AuF2 (Cmce), -1% uniaxial strain along [001]
functional: HSE06+D3(BJ)
volume per atom: 16.0 Å³/atom

Sn₃Si₅GeC₃ (Cm, No. 8)
functional: DFT (LDA)
volume per atom: 17.9 Å³/atom

MgLaCuZn (F-43m)
functional: rev-vdW-DF2
volume per atom: 21.5 Å³/atom

Hg4S2SeTe (Cm)
functional: DFT-r2SCAN
volume per atom: 29.1 Å³/atom

1T-platinum diselenide, uniaxial strain ∥ [112̄0]: +1%
functional: rVV10
volume per atom: 21.8 Å³/atom
measured: unstrained PtSe2 (P-3m1): volume = 20.18 Å³/atom (diffraction)

Rb2TlPO4 (Imm2)
functional: r²SCAN+D3(BJ)-ATM
volume per atom: 18.6 Å³/atom

Cs₂KRbSeS (I2₁2₁2₁, No. 24)
functional: DFT (LDA)
volume per atom: 39.7 Å³/atom

SrTiF₅ (C2/c, No. 15), under an applied pressure of 1.5 GPa
functional: PET-OMat-S (machine-learned potential)
volume per atom: 16.6 Å³/atom

Cs₂NaTaSe₄ (I4̄2m, No. 121)
functional: DFT-r2SCAN
volume per atom: 35.6 Å³/atom

HfPtPdZn (I-4m2)
functional: DFT-r2SCAN
volume per atom: 15.9 Å³/atom

MgCd3Hg2S6 (P3m1), -0.8% uniaxial strain along [11-20]
functional: DFT-HSE06
volume per atom: 25.1 Å³/atom

Cs₂Rb₂AuIBr₂ (Cmmm, No. 65)
functional: DFT-r2SCAN
volume per atom: 47.9 Å³/atom